Relaxed structures from a DFT study of Hf on In's site in InP (F-43m)

They can include metastable forms and reference structures, such as a clean host or a free molecule. Learned potentials proposed many of the starting structures, and made any amorphous part.

A periodic cell (HfIn26P27, charge +1), relaxed in r2SCAN+rVV10:
54
Lattice="-8.8286 0 8.8286 0 8.8286 8.8286 -8.8286 8.8286 0" pbc="T T T"
In -2.95 2.956 0.031
In -5.856 5.867 0.019
In -5.885 2.957 2.945
In -2.949 5.894 2.949
In -2.963 0.037 2.964
In -0.028 2.961 2.951
In -8.811 5.865 2.973
In -5.872 8.825 2.956
P -4.412 4.415 4.415
P -7.357 7.362 4.42
P -10.296 10.301 4.426
In -5.864 0.038 5.862
In -8.804 2.954 5.882
In -2.942 2.956 5.885
In -11.765 5.899 5.892
In -5.881 5.891 5.879
In -0.021 5.871 5.857
In -8.828 8.832 5.895
In -2.955 8.824 5.877
In -5.896 11.773 5.895
P -7.359 4.427 7.357
P -10.297 7.36 7.36
P -4.422 7.362 7.358
P -13.231 10.3 7.358
P -7.359 10.298 7.361
P -10.293 13.24 7.361
In -5.877 2.96 8.796
In -8.829 5.899 8.829
In -2.971 5.868 8.805
In -11.763 8.833 8.827
In -5.894 8.833 8.829
In -8.828 11.768 8.828
Hf -8.819 17.592 8.838
P -10.3 4.428 10.301
P -13.235 7.363 10.3
P -7.359 7.36 10.297
P -16.224 10.28 10.257
P -10.296 10.298 10.296
P -4.425 10.3 10.301
P -13.252 13.234 10.307
P -7.359 13.24 10.297
P -10.31 16.187 10.305
In -5.893 5.899 11.763
In -8.829 8.833 11.761
In -11.763 11.772 11.759
P -10.3 7.365 13.238
P -13.24 10.32 13.245
P -7.359 10.3 13.233
P -16.177 13.235 13.235
P -13.242 16.181 13.243
P -10.31 13.23 13.255
P -10.252 10.267 16.241
P -13.23 13.231 16.178
P -16.176 16.189 16.178

A periodic cell (HfIn26P27, charge -1, atomic moments summing to 1.1 μB), relaxed in r2SCAN+rVV10:
54
Lattice="-8.8286 0 8.8286 0 8.8286 8.8286 -8.8286 8.8286 0" pbc="T T T"
P -4.413 4.41 4.415
P -7.36 7.348 4.403
P -10.303 10.3 4.398
In -2.953 2.924 5.878
In -8.835 2.963 5.882
In -5.88 5.901 5.883
In -8.832 8.834 5.866
In -8.816 14.702 5.911
P -7.351 4.431 7.353
P -4.399 7.349 7.362
P -10.302 7.366 7.355
P -13.261 10.299 7.355
P -7.35 10.284 7.354
P -10.304 13.211 7.354
Hf -8.829 0.026 8.823
In -11.774 2.961 8.822
In -5.883 2.96 8.84
In -8.829 5.899 8.828
In -11.791 8.834 8.825
In -5.865 8.833 8.833
In -8.827 11.759 8.829
In -11.743 14.707 8.844
In -5.908 14.702 8.819
P -10.23 16.196 10.241
P -10.303 4.431 10.306
P -13.255 7.35 10.298
P -7.354 7.366 10.303
P -16.203 10.311 10.283
P -10.303 10.284 10.306
P -4.392 10.296 10.306
P -7.35 13.209 10.308
P -13.24 13.253 10.306
In -11.728 17.61 11.736
In -8.819 2.961 11.775
In -11.775 5.901 11.776
In -14.726 8.843 11.762
In -8.825 8.833 11.792
In -5.874 11.747 11.782
In -11.773 11.777 11.768
In -14.702 14.733 11.781
In -8.841 14.7 11.752
P -13.247 10.305 13.239
P -10.313 13.248 13.242
P -16.176 13.252 13.245
P -13.241 16.217 13.242
P -10.295 7.349 13.259
P -7.351 10.297 13.264
In -11.771 8.844 14.716
In -14.717 11.777 14.715
In -11.784 14.732 14.704
In -14.749 17.611 14.753
P -10.292 10.314 16.192
P -13.245 13.25 16.179
P -16.243 16.191 16.247

A periodic cell (HfIn26P27, charge -3), relaxed in r2SCAN+rVV10 with forces of up to 0.17 eV/Å left:
54
Lattice="-8.8286 0 8.8286 0 8.8286 8.8286 -8.8286 8.8286 0" pbc="T T T"
In -3.071 3.056 0.064
P -7.381 7.373 4.347
P -4.428 4.399 4.404
P -10.304 10.288 4.359
In -8.771 3.062 5.755
In -5.905 5.925 5.839
In -8.827 8.844 5.852
In -11.799 11.714 5.859
In -8.766 14.626 5.897
In -2.641 8.552 6.188
P -7.353 4.46 7.337
P -10.326 7.377 7.334
P -13.307 10.287 7.345
P -10.313 13.166 7.343
P -4.439 7.246 7.423
P -7.328 10.259 7.369
In -5.922 2.951 8.831
In -8.85 5.92 8.81
In -11.814 8.846 8.825
In -8.812 11.751 8.841
In -6.042 14.781 8.786
In -5.85 8.806 8.858
In -11.753 14.623 8.896
P -10.099 16.248 9.934
P -16.3 10.254 10.194
P -10.322 4.462 10.31
P -7.334 7.319 10.323
P -13.318 7.377 10.276
P -4.346 10.243 10.333
P -10.293 10.261 10.32
P -7.321 13.171 10.338
P -13.245 13.152 10.377
In -8.87 14.78 11.619
In -8.825 2.957 11.744
In -11.586 17.434 11.654
In -11.829 5.926 11.752
In -8.804 8.809 11.798
In -14.715 8.951 11.779
In -5.858 11.66 11.801
In -14.655 14.706 11.829
In -11.774 11.669 11.88
P -10.238 7.25 13.213
P -16.1 13.156 13.248
P -10.323 13.331 13.153
P -13.246 16.286 13.239
P -7.335 10.247 13.306
P -13.08 10.1 13.403
In -14.598 11.669 14.714
In -11.818 14.731 14.67
In -14.844 17.435 14.885
P -10.531 10.699 15.951
P -13.328 13.33 16.174
P -16.557 16.248 16.384
Hf -9.125 9.2 17.364

A periodic cell (HfIn26P27, charge -3, atomic moments summing to 1.1 μB), relaxed in r2SCAN+rVV10:
54
Lattice="-8.8286 0 8.8286 0 8.8286 8.8286 -8.8286 8.8286 0" pbc="T T T"
P -10.301 10.281 4.332
P -4.411 4.393 4.417
P -7.365 7.344 4.386
In -8.836 8.854 5.842
In -11.815 11.656 5.849
In -5.876 5.908 5.878
In -2.93 8.822 5.896
In -8.82 14.674 5.961
P -10.315 7.388 7.343
P -10.338 13.128 7.324
P -7.354 4.445 7.353
P -4.377 7.328 7.376
P -13.339 10.275 7.352
P -7.334 10.275 7.353
Hf -8.868 0.22 8.787
In -8.834 5.929 8.824
In -5.829 8.846 8.848
In -11.822 8.854 8.817
In -8.821 11.75 8.838
In -11.693 14.677 8.846
In -5.955 14.687 8.824
In -14.691 11.816 8.861
P -10.012 16.162 10.027
P -10.302 4.444 10.305
P -13.276 7.345 10.289
P -7.344 7.379 10.313
P -16.185 10.349 10.309
P -10.311 10.275 10.319
P -4.306 10.258 10.319
P -7.303 13.127 10.348
P -13.233 13.291 10.332
In -11.566 17.408 11.617
In -8.822 14.684 11.704
In -11.783 5.909 11.776
In -14.734 8.85 11.755
In -8.814 8.847 11.823
In -5.831 11.64 11.818
In -17.624 11.821 11.805
In -11.777 11.78 11.784
In -14.649 14.797 11.837
P -13.239 10.289 13.245
P -10.343 13.311 13.218
P -13.25 16.379 13.238
P -10.284 7.328 13.275
P -7.346 10.268 13.338
P -16.147 13.293 13.259
In -11.841 14.806 14.646
In -14.698 11.778 14.711
In -8.849 11.843 14.656
In -14.889 17.414 14.9
P -10.36 10.409 16.116
P -13.26 13.304 16.151
P -16.464 16.162 16.463
In -11.819 11.832 17.639

A periodic cell (HfIn26P27, charge -2, atomic moments summing to 0.6 μB), relaxed in r2SCAN+rVV10 with forces of up to 0.16 eV/Å left:
54
Lattice="-8.8286 0 8.8286 0 8.8286 8.8286 -8.8286 8.8286 0" pbc="T T T"
In -2.963 5.893 2.939
In -5.918 8.831 2.947
In -0.015 2.98 2.978
P -10.315 10.263 4.343
P -4.423 4.388 4.408
P -7.38 7.324 4.382
In -8.841 8.835 5.838
In -11.811 11.674 5.84
In -5.884 5.899 5.874
In -2.953 8.823 5.903
In -8.866 14.665 5.932
P -7.362 4.43 7.346
P -10.324 7.372 7.333
P -13.317 10.275 7.337
P -7.351 10.269 7.341
P -10.349 13.147 7.335
P -4.387 7.317 7.374
Hf -8.824 0.178 8.782
In -5.875 2.969 8.832
In -8.84 5.916 8.808
In -11.818 8.843 8.806
In -5.853 8.83 8.827
In -8.831 11.749 8.823
In -3.004 11.806 8.825
In -11.703 14.694 8.864
In -5.954 14.669 8.851
P -10.044 16.195 10.053
P -10.309 4.43 10.289
P -13.279 7.346 10.291
P -7.357 7.366 10.298
P -10.324 10.28 10.302
P -4.354 10.253 10.307
P -16.184 10.353 10.336
P -7.342 13.147 10.342
P -13.253 13.265 10.308
In -11.619 17.448 11.621
In -8.865 14.689 11.709
In -8.832 8.837 11.79
In -5.855 11.667 11.796
In -11.79 11.781 11.772
In -14.681 14.76 11.797
P -13.245 10.288 13.239
P -10.341 13.266 13.234
P -13.24 16.292 13.213
P -10.306 7.337 13.261
P -7.363 10.269 13.291
P -16.172 13.281 13.252
In -14.714 11.772 14.707
In -8.842 11.811 14.67
In -11.825 14.76 14.658
In -14.833 17.466 14.807
P -10.358 10.379 16.141
P -13.268 13.288 16.163
P -16.376 16.136 16.356

A periodic cell (HfIn26P27, charge -2, atomic moments summing to 1.6 μB), relaxed in r2SCAN+rVV10:
54
Lattice="-8.8286 0 8.8286 0 8.8286 8.8286 -8.8286 8.8286 0" pbc="T T T"
In -5.903 8.828 2.929
P -4.423 4.399 4.406
P -7.37 7.335 4.394
P -10.312 10.29 4.386
In -2.962 2.911 5.873
In -5.893 5.891 5.879
In -8.838 8.826 5.855
In -2.944 8.809 5.881
In -8.802 14.7 5.921
P -7.361 4.41 7.348
P -10.318 7.356 7.342
P -13.279 10.288 7.347
P -7.357 10.279 7.344
P -10.317 13.207 7.342
P -4.401 7.326 7.364
Hf -8.864 0.091 8.794
In -8.842 5.886 8.816
In -11.806 8.825 8.82
In -5.872 8.823 8.82
In -8.838 11.755 8.821
In -5.933 14.707 8.798
In -14.722 11.77 8.854
In -11.731 14.704 8.859
P -10.195 16.218 10.2
P -10.31 4.409 10.298
P -13.269 7.336 10.287
P -7.362 7.352 10.296
P -16.208 10.278 10.282
P -10.317 10.28 10.3
P -4.395 10.283 10.296
P -13.248 13.242 10.303
P -7.357 13.204 10.299
In -8.855 14.702 11.732
In -11.717 17.584 11.712
In -11.781 5.892 11.763
In -8.839 8.824 11.784
In -5.886 11.734 11.768
In -17.636 11.769 11.769
In -11.79 11.761 11.779
In -14.704 14.717 11.781
P -13.246 10.275 13.24
P -16.179 13.241 13.238
P -10.327 13.248 13.228
P -13.253 16.224 13.234
P -10.295 7.326 13.252
P -7.362 10.285 13.257
In -14.708 11.761 14.697
In -8.856 11.788 14.687
In -11.801 14.716 14.688
In -14.779 17.585 14.764
P -10.334 10.323 16.148
P -13.261 13.248 16.165
P -16.294 16.219 16.284
In -11.797 11.787 17.627

A periodic cell (HfIn26P27, atomic moments summing to 0.6 μB), relaxed in r2SCAN+rVV10:
54
Lattice="-8.8286 0 8.8286 0 8.8286 8.8286 -8.8286 8.8286 0" pbc="T T T"
In -2.944 2.942 0.013
Hf -8.822 8.824 0.004
In -5.883 2.947 2.95
In -8.824 5.886 2.936
In -0.017 2.957 2.955
P -4.413 4.419 4.416
P -7.359 7.358 4.415
P -10.304 10.298 4.413
In -2.945 2.947 5.881
In -8.814 2.955 5.875
In -11.768 5.897 5.882
In -5.888 5.893 5.886
In -0.009 5.887 5.889
In -8.83 8.838 5.883
In -2.955 8.827 5.878
In -5.889 11.78 5.892
P -13.242 10.3 7.349
P -7.357 4.419 7.359
P -10.297 7.361 7.357
P -4.419 7.355 7.361
P -7.355 10.298 7.359
P -10.3 13.237 7.357
In -5.884 2.943 8.819
In -8.828 5.896 8.828
In -11.773 8.837 8.822
In -5.884 8.836 8.834
In -8.828 11.776 8.827
In -11.781 14.7 8.829
In -5.875 14.697 8.826
P -10.298 4.421 10.3
P -13.238 7.356 10.295
P -7.358 7.361 10.303
P -16.202 10.285 10.299
P -10.299 10.299 10.298
P -4.415 10.299 10.311
P -13.257 13.236 10.305
P -7.355 13.236 10.301
P -10.285 16.194 10.261
In -11.772 5.893 11.771
In -5.888 5.897 11.774
In -14.697 8.828 11.784
In -8.827 8.839 11.774
In -11.767 11.779 11.763
In -11.766 17.641 11.766
P -10.298 7.358 13.242
P -13.239 10.318 13.246
P -7.351 10.297 13.247
P -16.184 13.246 13.246
P -10.301 13.246 13.241
P -13.242 16.193 13.244
In -14.72 17.64 14.721
P -10.279 10.282 16.197
P -13.223 13.234 16.18
P -16.204 16.188 16.223

A periodic cell (HfIn63P64, charge +1), relaxed in r2SCAN+rVV10:
128
Lattice="-11.7714 0 11.7714 0 11.7714 11.7714 -11.7714 11.7714 0" pbc="T T T"
In -2.957 2.956 0.022
In -5.885 5.885 0.012
In -8.809 8.809 0.018
In -5.888 2.947 2.949
In -8.825 5.885 2.947
In -2.947 5.891 2.947
In -5.883 8.827 2.946
In -2.958 0.017 2.96
In -0.02 2.957 2.957
In -11.753 8.808 2.963
In -8.812 11.752 2.96
P -4.415 4.417 4.415
P -7.358 7.36 4.414
P -10.304 10.302 4.421
P -13.241 13.24 4.421
In -5.885 0.007 5.886
In -8.823 2.947 5.883
In -2.948 2.948 5.888
In -11.761 5.884 5.887
In -5.886 5.89 5.885
In -0.009 5.886 5.886
In -14.714 8.829 5.892
In -8.826 8.826 5.889
In -2.946 8.826 5.883
In -11.772 11.773 5.898
In -5.886 11.762 5.886
In -8.831 14.714 5.889
P -7.357 4.417 7.356
P -10.301 7.36 7.36
P -4.415 7.36 7.357
P -13.245 10.299 7.359
P -7.36 10.3 7.36
P -16.184 13.243 7.358
P -10.299 13.245 7.36
P -13.245 16.184 7.359
In -8.812 0.017 8.812
In -5.884 2.947 8.822
In -11.751 2.955 8.815
In -14.711 5.886 8.832
In -8.825 5.89 8.825
In -2.947 5.885 8.824
In -17.651 8.829 8.829
In -11.771 8.832 8.831
In -5.889 8.825 8.826
In -0.018 8.81 8.809
In -14.712 11.775 8.83
In -8.831 11.772 8.831
In -2.959 11.751 8.813
In -11.773 14.714 8.83
In -5.888 14.713 8.832
In -8.828 17.651 8.828
P -10.303 4.422 10.302
P -13.244 7.36 10.299
P -7.36 7.36 10.301
P -16.183 10.3 10.297
P -10.301 10.302 10.301
P -4.422 10.302 10.304
P -19.122 13.24 10.3
P -13.242 13.243 10.3
P -7.36 13.245 10.3
P -16.184 16.183 10.296
P -10.299 16.184 10.299
P -13.239 19.122 10.302
In -8.815 2.957 11.75
In -11.772 5.899 11.772
In -5.886 5.885 11.761
In -14.712 8.833 11.772
In -8.831 8.832 11.77
In -2.962 8.809 11.752
In -17.645 11.773 11.77
In -11.772 11.773 11.771
In -5.898 11.773 11.772
In -14.712 14.714 11.769
In -8.831 14.714 11.774
In -11.771 17.646 11.771
Hf -11.771 23.536 11.773
P -13.24 4.421 13.241
P -16.183 7.36 13.243
P -10.299 7.36 13.244
P -19.121 10.303 13.239
P -13.242 10.302 13.242
P -7.36 10.3 13.245
P -22.094 13.217 13.219
P -16.183 13.245 13.243
P -10.301 13.243 13.242
P -4.421 13.239 13.243
P -19.129 16.185 13.242
P -13.244 16.184 13.244
P -7.36 16.183 13.246
P -16.188 19.125 13.248
P -10.302 19.122 13.24
P -13.222 22.087 13.223
In -8.831 5.888 14.711
In -11.773 8.832 14.712
In -5.892 8.829 14.714
In -14.712 11.772 14.711
In -8.831 11.775 14.712
In -17.654 14.714 14.711
In -11.77 14.714 14.712
In -14.715 17.65 14.714
P -13.242 7.36 16.184
P -16.183 10.3 16.183
P -10.298 10.3 16.183
P -19.128 13.246 16.186
P -13.244 13.245 16.183
P -7.358 13.242 16.185
P -22.071 16.185 16.185
P -16.187 16.182 16.188
P -10.297 16.183 16.184
P -19.129 19.124 16.185
P -13.249 19.124 16.189
P -16.186 22.066 16.186
In -11.771 11.773 17.644
In -8.829 8.829 17.651
In -14.712 14.713 17.655
In -17.657 17.656 17.657
P -13.239 10.303 19.122
P -16.187 13.244 19.128
P -10.301 13.239 19.122
P -19.126 16.183 19.128
P -13.242 16.184 19.13
P -22.065 19.126 19.127
P -16.185 19.123 19.13
P -19.127 22.066 19.128
P -13.219 13.216 22.097
P -16.185 16.185 22.074
P -19.125 19.125 22.067
P -22.092 22.089 22.093

A periodic cell (HfIn63P64, atomic moments summing to 0.6 μB), relaxed in r2SCAN+rVV10:
128
Lattice="-11.7714 0 11.7714 0 11.7714 11.7714 -11.7714 11.7714 0" pbc="T T T"
In -2.951 2.951 0.004
In -5.884 5.884 0.006
In -8.815 8.811 0.007
In -2.948 0.005 2.946
In -5.887 2.942 2.947
In -8.824 5.881 2.948
In -2.943 5.888 2.947
In -11.764 8.822 2.943
In -5.883 8.829 2.944
In -8.823 11.762 2.945
In -0.005 2.953 2.951
P -4.415 4.414 4.414
P -7.356 7.358 4.415
P -10.302 10.302 4.414
P -13.241 13.239 4.415
In -5.886 -0.002 5.886
In -8.828 2.942 5.888
In -2.944 2.942 5.884
In -11.768 5.888 5.881
In -5.886 5.886 5.885
In -0.003 5.888 5.891
In -14.708 8.824 5.886
In -8.829 8.829 5.883
In -2.943 8.828 5.888
In -11.771 11.772 5.889
In -5.885 11.768 5.886
In -8.832 14.713 5.886
P -7.357 4.414 7.357
P -10.302 7.359 7.354
P -4.417 7.358 7.357
P -13.243 10.299 7.357
P -7.36 10.3 7.356
P -16.185 13.24 7.355
P -10.299 13.241 7.358
P -13.243 16.182 7.357
In -8.821 0.007 8.825
In -5.886 2.942 8.825
In -11.769 2.951 8.824
In -14.71 5.886 8.829
In -8.829 5.888 8.824
In -2.948 5.881 8.823
In -17.65 8.823 8.83
In -11.771 8.829 8.828
In -5.889 8.829 8.827
In -0.013 8.818 8.826
In -14.711 11.772 8.828
In -8.83 11.77 8.83
In -2.948 11.762 8.829
In -11.771 14.713 8.828
In -5.889 14.715 8.832
In -8.829 17.648 8.829
P -10.299 4.419 10.299
P -13.242 7.357 10.299
P -7.36 7.357 10.298
P -16.18 10.297 10.297
P -10.302 10.299 10.3
P -4.421 10.3 10.303
P -19.124 13.243 10.303
P -13.241 13.242 10.299
P -7.359 13.241 10.3
P -16.187 16.182 10.299
P -10.299 16.18 10.301
P -13.249 19.116 10.302
In -8.824 2.949 11.771
In -11.771 5.889 11.771
In -5.888 5.884 11.765
In -14.711 8.828 11.772
In -8.831 8.828 11.77
In -2.955 8.816 11.771
In -17.648 11.771 11.769
In -11.772 11.771 11.771
In -5.894 11.77 11.774
In -14.714 14.712 11.768
In -8.828 14.711 11.774
In -11.772 17.648 11.771
P -13.243 4.42 13.244
P -16.183 7.358 13.244
P -10.3 7.357 13.243
P -19.121 10.301 13.24
P -13.241 10.299 13.243
P -7.362 10.297 13.245
P -22.097 13.221 13.222
P -16.183 13.242 13.243
P -10.302 13.242 13.243
P -4.419 13.241 13.241
P -19.127 16.188 13.245
P -13.244 16.18 13.242
P -7.356 16.182 13.244
P -16.19 19.119 13.247
P -10.298 19.115 13.244
P -13.224 22.09 13.215
In -8.832 5.887 14.713
In -11.771 8.829 14.714
In -5.892 8.823 14.713
In -14.713 11.77 14.713
In -8.831 11.772 14.714
In -17.653 14.715 14.712
In -11.772 14.713 14.714
In -14.714 17.649 14.713
P -13.241 7.359 16.189
P -16.183 10.3 16.187
P -10.3 10.299 16.186
P -19.129 13.244 16.182
P -13.244 13.241 16.184
P -7.358 13.239 16.188
P -22.071 16.19 16.19
P -16.185 16.181 16.189
P -10.3 16.181 16.186
P -19.131 19.124 16.189
P -13.243 19.125 16.178
P -16.184 22.062 16.182
In -8.835 8.824 17.657
In -11.772 11.773 17.653
In -14.71 14.713 17.658
In -17.657 17.654 17.657
P -13.242 10.303 19.128
P -16.184 13.243 19.133
P -10.303 13.241 19.129
P -19.128 16.181 19.126
P -13.241 16.189 19.125
P -22.07 19.126 19.136
P -16.183 19.124 19.126
P -19.131 22.062 19.133
P -13.221 13.221 22.1
P -16.187 16.189 22.069
P -19.125 19.119 22.067
P -22.082 22.078 22.091
Hf -23.535 23.534 23.537

A periodic cell (HfIn26P27, charge +1), relaxed in HSE06:
54
Lattice="-8.8286 0 8.8286 0 8.8286 8.8286 -8.8286 8.8286 0" pbc="T T T"
In -2.95 2.956 0.031
In -5.856 5.867 0.019
In -5.885 2.957 2.945
In -2.949 5.894 2.949
In -2.963 0.037 2.964
In -0.028 2.961 2.951
In -8.811 5.865 2.973
In -5.872 8.825 2.956
P -4.412 4.415 4.415
P -7.357 7.362 4.42
P -10.296 10.301 4.426
In -5.864 0.038 5.862
In -8.804 2.954 5.882
In -2.942 2.956 5.885
In -11.765 5.899 5.892
In -5.881 5.891 5.879
In -0.021 5.871 5.857
In -8.828 8.832 5.895
In -2.955 8.824 5.877
In -5.896 11.773 5.895
P -7.359 4.427 7.357
P -10.297 7.36 7.36
P -4.422 7.362 7.358
P -13.231 10.3 7.358
P -7.359 10.298 7.361
P -10.293 13.24 7.361
In -5.877 2.96 8.796
In -8.829 5.899 8.829
In -2.971 5.868 8.805
In -11.763 8.833 8.827
In -5.894 8.833 8.829
In -8.828 11.768 8.828
Hf -8.819 17.592 8.838
P -10.3 4.428 10.301
P -13.235 7.363 10.3
P -7.359 7.36 10.297
P -16.224 10.28 10.257
P -10.296 10.298 10.296
P -4.425 10.3 10.301
P -13.252 13.234 10.307
P -7.359 13.24 10.297
P -10.31 16.187 10.305
In -5.893 5.899 11.763
In -8.829 8.833 11.761
In -11.763 11.772 11.759
P -10.3 7.365 13.238
P -13.24 10.32 13.245
P -7.359 10.3 13.233
P -16.177 13.235 13.235
P -13.242 16.181 13.243
P -10.31 13.23 13.255
P -10.252 10.267 16.241
P -13.23 13.231 16.178
P -16.176 16.189 16.178

A periodic cell (HfIn26P27, net moment 1 μB), relaxed in HSE06 with forces of up to 0.12 eV/Å left:
54
Lattice="-8.8286 0 8.8286 0 8.8286 8.8286 -8.8286 8.8286 0" pbc="T T T"
In -2.944 2.942 0.013
Hf -8.822 8.824 0.004
In -5.883 2.947 2.95
In -8.824 5.886 2.936
In -0.017 2.957 2.955
P -4.413 4.419 4.416
P -7.359 7.358 4.415
P -10.304 10.298 4.413
In -2.945 2.947 5.881
In -8.814 2.955 5.875
In -11.768 5.897 5.882
In -5.888 5.893 5.886
In -0.009 5.887 5.889
In -8.83 8.838 5.883
In -2.955 8.827 5.878
In -5.889 11.78 5.892
P -13.242 10.3 7.349
P -7.357 4.419 7.359
P -10.297 7.361 7.357
P -4.419 7.355 7.361
P -7.355 10.298 7.359
P -10.3 13.237 7.357
In -5.884 2.943 8.819
In -8.828 5.896 8.828
In -11.773 8.837 8.822
In -5.884 8.836 8.834
In -8.828 11.776 8.827
In -11.781 14.7 8.829
In -5.875 14.697 8.826
P -10.298 4.421 10.3
P -13.238 7.356 10.295
P -7.358 7.361 10.303
P -16.202 10.285 10.299
P -10.299 10.299 10.298
P -4.415 10.299 10.311
P -13.257 13.236 10.305
P -7.355 13.236 10.301
P -10.285 16.194 10.261
In -11.772 5.893 11.771
In -5.888 5.897 11.774
In -14.697 8.828 11.784
In -8.827 8.839 11.774
In -11.767 11.779 11.763
In -11.766 17.641 11.766
P -10.298 7.358 13.242
P -13.239 10.318 13.246
P -7.351 10.297 13.247
P -16.184 13.246 13.246
P -10.301 13.246 13.241
P -13.242 16.193 13.244
In -14.72 17.64 14.721
P -10.279 10.282 16.197
P -13.223 13.234 16.18
P -16.204 16.188 16.223

A periodic cell (HfIn26P27, charge -1, net moment 2 μB), relaxed in HSE06:
54
Lattice="-8.8286 0 8.8286 0 8.8286 8.8286 -8.8286 8.8286 0" pbc="T T T"
In -5.876 2.925 2.951
P -4.413 4.415 4.416
P -7.361 7.349 4.401
P -10.302 10.296 4.402
In -8.833 2.953 5.884
In -5.884 5.902 5.885
In -8.83 8.832 5.869
In -11.779 11.755 5.879
In -8.81 14.708 5.912
P -7.352 4.426 7.355
P -4.398 7.348 7.363
P -10.305 7.361 7.353
P -13.256 10.296 7.354
P -7.351 10.291 7.355
P -10.305 13.22 7.353
Hf -8.831 0.032 8.823
In -11.772 2.952 8.823
In -8.828 5.898 8.829
In -11.789 8.832 8.827
In -5.867 8.832 8.831
In -14.715 11.778 8.839
In -8.828 11.768 8.829
In -11.742 14.712 8.849
In -5.908 14.707 8.811
P -10.235 16.197 10.246
P -10.302 4.426 10.305
P -13.257 7.35 10.297
P -7.351 7.362 10.306
P -16.198 10.311 10.289
P -10.303 10.29 10.306
P -4.397 10.294 10.307
P -13.243 13.249 10.299
P -7.349 13.219 10.309
In -11.731 17.613 11.737
In -11.772 5.902 11.772
In -14.725 8.845 11.762
In -8.827 8.832 11.79
In -17.648 11.779 11.772
In -11.775 11.78 11.77
In -14.7 14.727 11.784
In -8.847 14.704 11.751
P -13.245 10.303 13.241
P -16.184 13.248 13.242
P -10.305 13.244 13.247
P -13.241 16.222 13.242
P -10.295 7.348 13.259
P -7.35 10.294 13.259
In -11.769 8.843 14.718
In -14.715 11.78 14.712
In -11.786 14.727 14.702
In -14.747 17.613 14.752
P -10.298 10.316 16.187
P -13.241 13.245 16.184
P -16.239 16.195 16.244

A periodic cell (HfIn26P27, charge -3), relaxed in HSE06 with forces of up to 0.12 eV/Å left:
54
Lattice="-8.8286 0 8.8286 0 8.8286 8.8286 -8.8286 8.8286 0" pbc="T T T"
In -3.027 3.019 0.083
P -7.386 7.377 4.332
P -4.439 4.43 4.39
P -10.327 10.291 4.378
In -8.74 3.042 5.78
In -5.909 5.949 5.842
In -2.968 2.941 5.859
In -8.833 8.83 5.851
In -2.343 8.292 6.489
P -7.33 4.463 7.336
P -10.325 7.359 7.332
P -13.277 10.294 7.331
P -7.359 10.288 7.35
P -10.322 13.241 7.339
P -4.475 7.262 7.44
In -5.937 2.919 8.826
In -8.852 5.89 8.808
In -11.807 8.83 8.826
In -5.901 8.813 8.836
In -8.844 11.784 8.815
In -11.798 14.64 8.925
P -10.224 16.284 10.056
P -16.281 10.226 10.21
P -10.322 4.458 10.329
P -7.354 7.32 10.307
P -13.327 7.379 10.274
P -10.311 10.289 10.3
P -4.42 10.272 10.319
P -7.364 13.237 10.297
P -13.258 13.117 10.376
In -8.912 14.789 11.628
In -8.831 2.923 11.726
In -11.817 5.947 11.747
In -11.706 17.541 11.693
In -8.826 8.815 11.758
In -14.67 8.972 11.821
In -5.894 11.737 11.761
In -14.704 14.663 11.787
In -11.81 11.644 11.914
P -10.221 7.263 13.183
P -7.34 10.275 13.236
P -16.11 13.121 13.24
P -10.307 13.296 13.166
P -13.259 16.205 13.231
P -13.022 10.044 13.466
In -14.573 11.644 14.68
In -17.569 14.646 14.696
In -11.798 14.677 14.692
In -14.795 17.545 14.78
P -10.488 10.744 15.973
P -13.308 13.284 16.189
P -16.427 16.284 16.272
Hf -9.152 9.165 17.331
In -14.85 14.782 17.576

A periodic cell (HfIn26P27, charge -3, net moment 2 μB), relaxed in HSE06:
54
Lattice="-8.8286 0 8.8286 0 8.8286 8.8286 -8.8286 8.8286 0" pbc="T T T"
P -7.379 7.383 4.348
P -4.444 4.427 4.386
P -10.329 10.291 4.388
In -8.807 3.062 5.821
In -2.967 2.952 5.866
In -5.915 5.934 5.854
In -8.832 8.832 5.86
In -2.255 8.222 6.57
P -7.333 4.443 7.346
P -10.314 7.353 7.346
P -13.274 10.291 7.331
P -7.36 10.305 7.342
P -10.327 13.252 7.332
P -4.488 7.271 7.424
In -11.834 3.061 8.849
In -8.833 5.887 8.826
In -11.799 8.833 8.826
In -5.897 8.819 8.817
In -8.854 11.79 8.804
In -14.775 11.72 8.855
In -11.822 14.649 8.908
P -10.301 16.256 10.145
P -16.275 10.185 10.217
P -10.312 4.442 10.327
P -7.348 7.345 10.308
P -13.31 7.385 10.281
P -10.316 10.306 10.298
P -4.43 10.316 10.286
P -7.39 13.281 10.268
P -13.267 13.12 10.359
In -11.805 5.934 11.744
In -2.933 8.786 11.711
In -17.634 11.72 11.717
In -5.923 11.786 11.734
In -8.916 14.802 11.676
In -8.839 8.82 11.758
In -14.665 8.979 11.825
In -14.713 14.66 11.773
In -11.839 11.647 11.903
P -10.23 7.27 13.165
P -7.371 10.316 13.226
P -16.124 13.119 13.221
P -10.329 13.287 13.171
P -13.268 16.204 13.22
P -13.024 10.043 13.462
In -5.95 8.785 14.726
In -14.582 11.646 14.65
In -17.581 14.646 14.664
In -11.795 14.702 14.692
P -10.419 10.638 16.064
P -13.315 13.288 16.163
P -16.344 16.254 16.185
Hf -9.085 8.994 17.402
In -14.812 14.804 17.572
